## cubic palladium ditelluride (Pa3̄)
DFT (LDA) results
average volume per atom: 23 Å^3/atom
observed: PdTe2 (P-3m1): volume = 23.90 Å³/atom (113 K, diffraction)